{"formula": "hafnium tantalum carbide HfTa3C2", "sg": "P-3m1", "xc": "r2SCAN", "atomic volume [Å^3/atom]": 14}
{"formula": "Pd6Al5 intermetallic", "sg": "P-1", "case": "nonmagnetic calculation", "xc": "r2SCAN", "atomic volume [Å^3/atom]": 15}
{"formula": "bismuth indium telluride BiInTe", "sg": "P2_1/m", "xc": "r²SCAN+rVV10", "atomic volume [Å^3/atom]": 34}
{"formula": "Y2Os intermetallic", "sg": "Pnma", "xc": "r2SCAN", "atomic volume [Å^3/atom]": 24}
{"formula": "Na2Ti12O25", "sg": "P1", "xc": "r²SCAN+U", "atomic volume [Å^3/atom]": 12}
{"formula": "AlGeTe3", "sg": "P-31m", "xc": "r²SCAN+D4", "atomic volume [Å^3/atom]": 30}
{"formula": "silver zinc indium sulfide AgZn2InS4", "sg": "I-42m", "xc": "LDA", "atomic volume [Å^3/atom]": 21}
{"formula": "ZnWO4", "sg": "P2/c", "xc": "r2SCAN", "atomic volume [Å^3/atom]": 11, "experiment": "volume 11.07 Å³/atom (293 K, diffraction)"}
{"formula": "cadmium gallium selenide CdGa2Se2", "sg": "R-3m", "xc": "rev-vdW-DF2", "atomic volume [Å^3/atom]": 27}
{"formula": "Pt5Cd", "sg": "P4/mmm", "xc": "r2SCAN", "atomic volume [Å^3/atom]": 16}
{"formula": "calcium nickel arsenide Ca3Ni2As3", "sg": "Cmcm", "xc": "r2SCAN", "atomic volume [Å^3/atom]": 20}
{"formula": "Ca4NCl5", "sg": "C2/m", "xc": "r²SCAN+rVV10", "atomic volume [Å^3/atom]": 23}